DFT results

## intermetallic SrScIr2Ga2 (P-3m1, trigonal)
optB88-vdW results
density of states within about 0.2 eV of the Fermi level: 0.341 states/eV per atom

## D019 Fe3Ge (P63/mmc, hexagonal), +2.4% uniaxial deformation along [0001]
r2SCAN-L results
density of states within about 0.2 eV of the Fermi level: 0.518 states/eV per atom
spin polarisation near the Fermi level: -22.00 %
largest spin moment on one atom: 2.276 μB
expt.: unstrained Fe3Ge (hexagonal kagome, Mn3Sn type, P63/mmc): ordered moment = 2 μB (for Fe)

## intermetallic LaPdPb2 (Cmcm, orthorhombic), at the lattice parameters of LaPdSn2
r2SCAN+SOC results
density of states within about 0.2 eV of the Fermi level: 0.414 states/eV per atom

## Y2Co4In3 (P-3m1)
DFT-PBEsol results
density of states within about 0.2 eV of the Fermi level: 0.417 states/eV per atom
spin polarisation near the Fermi level: 47.71 %
largest spin moment on one atom: 1.064 μB

## RhCu5 (C2/m)
DFT-PBEsol results
density of states within about 0.2 eV of the Fermi level: 0.515 states/eV per atom

## intermetallic SrHg2InBi (C2/m, monoclinic), +2% (010) biaxial strain, out-of-plane dimension fixed
hybrid DFT (HSE06) results
remark: doubtful
density of states within about 0.2 eV of the Fermi level: 0.135 states/eV per atom

## intermetallic Co5Al (P-62m, hexagonal)
PBEsol+SOC results
density of states within about 0.2 eV of the Fermi level: 1.268 states/eV per atom
largest spin moment on one atom: 1.381 μB
largest orbital moment on one atom, in size: 0.073 μB

## NbTaGe (I4/mmm)
SCAN+rVV10 results
density of states within about 0.2 eV of the Fermi level: 0.517 states/eV per atom

## intermetallic Ni6IrPt (P4/mmm, tetragonal), at the lattice parameters of Rh6IrPt
DFT (LDA) results
density of states within about 0.2 eV of the Fermi level: 1.818 states/eV per atom
spin polarisation near the Fermi level: -58.47 %
largest spin moment on one atom: 0.842 μB

## TiIr3SiGe (P-6m2), on the lattice of TiNi3SiGe
DFT (r2SCAN) results
density of states within about 0.2 eV of the Fermi level: 0.758 states/eV per atom

## ditantalum boride (Ta2B) (I4/mcm, tetragonal)
DFT-PBEsol results
density of states within about 0.2 eV of the Fermi level: 0.459 states/eV per atom

## intermetallic TiMnRh2 (P4/mmm, tetragonal), at the lattice parameters of TiMnCo2
DFT-PBEsol results
density of states within about 0.2 eV of the Fermi level: 0.749 states/eV per atom
mean Fermi velocity: 3.693 10⁵ m/s
spin polarisation near the Fermi level: 3.59 %
largest spin moment on one atom: 3.184 μB
magnetocrystalline anisotropy (positive for an easy axis): -0.034 meV/atom
magnetocrystalline anisotropy per volume (positive for an easy axis): -0.453 MJ/m³

## Ni3C2 (nickel carbide) (P4/mbm, tetragonal), at p = 6 GPa
mBEEF results
density of states within about 0.2 eV of the Fermi level: 0.654 states/eV per atom

## intermetallic VFeIrNi (Pmmm, orthorhombic), -0.5% (001) biaxial strain
DFT-PBEsol results
remark: doubtful
density of states within about 0.2 eV of the Fermi level: 0.616 states/eV per atom
mean Fermi velocity: 3.257 10⁵ m/s
spin polarisation near the Fermi level: -38.31 %
largest spin moment on one atom: 2.025 μB
energy relative to the unstrained cell: 0.804 meV/atom
mean in-plane stress, positive in tension: -1.932 GPa

## intermetallic Fe8Ag (I4/mmm, tetragonal)
DFT-PBEsol results
density of states within about 0.2 eV of the Fermi level: 1.035 states/eV per atom
spin polarisation near the Fermi level: -13.31 %
largest spin moment on one atom: 2.422 μB

## Ba2CuOsO6 (barium copper osmium oxide) (I4/m, tetragonal), -1.5% (001) biaxial strain
DFT-PBEsol results
density of states within about 0.2 eV of the Fermi level: 0.641 states/eV per atom
spin polarisation near the Fermi level: 63.35 %
largest spin moment on one atom: 0.515 μB
energy relative to the unstrained cell: 0.608 meV/atom
mean in-plane stress, positive in tension: -1.099 GPa